Crystal	Space group	Functional	Result	experiment
Cu3Ga	Pmmn, no. 59	DFT (r2SCAN)	shear modulus μ 48 GPa; E-modulus 130 GPa	-
Na3NbO4	P4122	DFT (r2SCAN)	K_0 77 GPa	-
W2Re	C2/m, no. 12	DFT (r2SCAN)	volumetric mass density 19.71 g cm⁻³; decomposition energy (negative if stable) 69 meV atom⁻¹; cohesive energy 7.76 eV per atom; N(E_F) 0.51 per eV per atom	-
KBaSb	F-43m, no. 216	r²SCAN+rVV10	shear modulus μ 10 GPa; E-modulus 26 GPa	-
CsSi	P-43n, no. 218	r²SCAN+rVV10	volume 38.0 Å^3/atom	volume 38.53 Å³/atom (293 K, diffraction)
Rb2BiSbTe4	R-3m, no. 166	r²SCAN+rVV10	magnetic moment per atom 0.00 μB/atom	-
CaZrSb2	P-3m1, no. 164	DFT (r2SCAN)	volumetric mass density 5.39 g cm⁻³; decomposition energy (negative if stable) 28 meV atom⁻¹; cohesive energy 4.18 eV per atom; N(E_F) 0.33 per eV per atom	-
Cs3TlW2S8	Pc, no. 7	r²SCAN+rVV10	volumetric mass density 4.60 g cm⁻³; decomposition energy (negative if stable) 0 meV atom⁻¹; cohesive energy 4.35 eV per atom	-